First-principles data

rhombohedral Sn3CuNi2 intermetallic (R-3c, No. 167) by r2SCAN → D_calc 8.522 g/cc, mean NN distance 2.544 Å, a 6.928 Å, c lattice constant 15.11 Å, mean Ni-site bond distance (CN = 8) 2.597 Å
cubic FeMnRb2C6N6 (Fm-3m, No. 225), +0.5% uniaxial deformation along [111] by r²SCAN-L → density of states within about 0.4 eV of the Fermi energy 0.257 states/eV per atom, electron spin polarization in an energy window around EF -99.05 %, largest local spin magnetic moment μ_spin 0.936 μB
monoclinic PdCs2IClBr2 (Pm, No. 6) by PBEsol → volume 40.8 Å³ per atom
tetragonal Tl2AsBi (I-42d, No. 122), biaxial ε∥ = -2.4%, (110) plane by r2SCAN → calculated VBM–CBM gap 0.00 eV
trigonal Zr2PdAuGa2 intermetallic (P3m1, No. 156), P3m1 atomic arrangement with 50% mixed pairs by PBEsol (remark: doubtful: the cell's symmetry or starting geometry may have kept it from a lower structure) → ΔE relative to the P-3m1 ordered structure (25% unlike pairs) 8.976 meV per atom
trigonal PtCoNi intermetallic (P3m1, No. 156) by PBEsol → formation enthalpy 0.06 eV/atom
tetragonal V2Ni intermetallic (I4/mmm, No. 139) by PET-OMat-S (machine-learned potential) (remark: without LO-TO splitting) → highest Γ-point phonon frequency 266 1/cm
hexagonal Mg3La3Pt2Pd intermetallic (P-62m, No. 189), biaxial ε∥ = +1%, (0001) plane by PET-OMat-S (machine-learned potential) → volume 24.1 Å³ per atom
rhombohedral Sr2BiI (strontium bismuth iodide) (R-3m, No. 166) by mBJ → reciprocal of the direction-averaged inverse hole effective mass 0.582 m0
cubic metallic lithium (Li) (Im-3m, No. 229) by PBEsol → elastic stiffness c44 10.69 GPa, Hill-averaged Poisson ratio 0.360; vs observed: C44 = 8.8 GPa (298 K, EBSD-coupled nanoindentation), Poisson's ratio = 0.36 (bcc)
rhombohedral Cu3AuSn6 intermetallic (R-3m, No. 166), -3% uniaxial deformation along [0001], cell otherwise fixed by PET-MAD-S 1.6 (machine-learned potential) → E_strain 7.220 meV per atom, axial stress under uniaxial loading (tensile positive) -3.614 GPa
Cu3Au-type InNi3, shear strain of +3% between the [001] and [110] directions by r2SCAN → calculated VBM–CBM gap 0.00 eV; vs observed: unstrained InNi3 (P63/mmc): band gap = 0 eV (a metal, no gap)
cubic Au2Si (gold silicide) (Fm-3m, No. 225) by PBEsol → volume 17.8 Å³ per atom
TiNb3S4Se4 (P3m1) by rVV10 → electron spin polarization in an energy window around EF -8.88 %, GH 19.38 GPa, modulus of elasticity (Hill average) 50.79 GPa, elastic stiffness c11 139.5 GPa, elastic stiffness c12 46.04 GPa, elastic stiffness c13 12.96 GPa
orthorhombic PtZn7Cd intermetallic (Fmm2, No. 42) by r2SCAN → volume 14.8 Å³ per atom
Tl2PbZn2S4 (C2/m) by r2SCAN → formation enthalpy -0.66 eV/atom